Calculations on Cd3HgTe4 [R3m] with MACE-MPA-0 (machine-learned potential) yield a volume of 36.9 Å³ per atom. With PBEsol+D3, we obtain for wurtzite MgSe a volume of 25.9 Å³ per atom. With LAK, we obtain for AsCu3Se4 [P-43m] (at 0.5 GPa) a volume of 22.5 Å³ per atom. Calculations on N4Zr3 [R-3m] (under biaxial strain of -1.6% in the (0001) plane) with r²SCAN yield a volume of 12.1 Å³ per atom. In the lab, unstrained N4Zr3 (I-43d) shows a volume of 10.94 Å³/atom (diffraction). Calculations on S2SeSn6Te3 [C2/m] with PET-MAD-S 1.6 (machine-learned potential) yield a volume of 28.9 Å³ per atom. With r²SCAN, we obtain for C2CoSc [P4/nmm] a volume of 10.0 Å³ per atom. Calculations on RbS4TlY2 [P-6m2] with PBEsol+SOC yield a volume of 25.6 Å³ per atom. Calculations on K4IBrCl2F4 [Amm2] (-3% biaxial strain in the (001) plane) with r²SCAN yield a volume of 23.7 Å³ per atom. With HISS, we obtain for Al4CdSSb4 [R3m] a volume of 28.3 Å³ per atom. With r²SCAN, we obtain for Al2NiSrZn [I4mm] a volume of 19.2 Å³ per atom. With GGA-PBEsol, we obtain for GeSi3Sn2 [P3m1] (under biaxial strain of -1.5% in the (0001) plane) a volume of 24.5 Å³ per atom. Calculations on Ag2BaSrZn2 [P-3m1] with HSE yield a volume of 28.4 Å³ per atom.